DFT results

| formula | symmetry | system | observed | functional | volume [Å³ per atom] |
|---|---|---|---|---|---|
| CsHF | C2/m | at 1.5 GPa | - | r2SCAN | 20.7 |
| Cd3Hg3Se2Te4 | Cm, monoclinic | [010] axis strained uniaxially by +2.4% | - | r²SCAN+rVV10 | 32.7 |
| Na2HgSiSSe3 | Cm | - | - | HSE06 | 25.5 |
| Ga2S4Sb | I4/m, tetragonal | under biaxial strain of +1.6% in the (001) plane | - | mBEEF | 26.3 |
| MgSc2Zn | Fm-3m, cubic | - | - | SevenNet-l3i5 (machine-learned potential) | 20.9 |
| CdGa2ZnZr8 | P422, tetragonal | - | - | HSEsol | 20.3 |
| Ra2PdO3 | Immm | - | - | r2SCAN | 18.9 |
| BeHg3S4 | P-43m | - | - | PBEsol | 21.9 |
| InN4Sc3 | Pm-3m, cubic | at 3 GPa | - | OFR2 | 11.5 |
| Ca2GaPdRh | Imm2, orthorhombic | - | - | HSE06 | 21.2 |
| Ca2SeTe | P4/mmm, tetragonal | - | - | PET-OMat-S (machine-learned potential) | 29.8 |
| Ga3N4Y | R3m, rhombohedral | - | - | LDA | 12.6 |
| AuCu2Y3 | P4/mmm, tetragonal | - | - | HSE06 | 22.0 |
| NaLi2BiBr6 | R-3 | +1.5% biaxial strain in the (0001) plane | - | PET-MAD-S 1.6+D3(BJ) (machine-learned potential) | 28.5 |
| chalcopyrite copper gallium disulfide | - | - | volume = 18.72 Å³/atom (diffraction) | PET-MAD-S 1.6 (machine-learned potential) | 18.6 |
| AuBiOTe | Cmme, orthorhombic | - | - | MACE-MPA-0 (machine-learned potential) | 22.2 |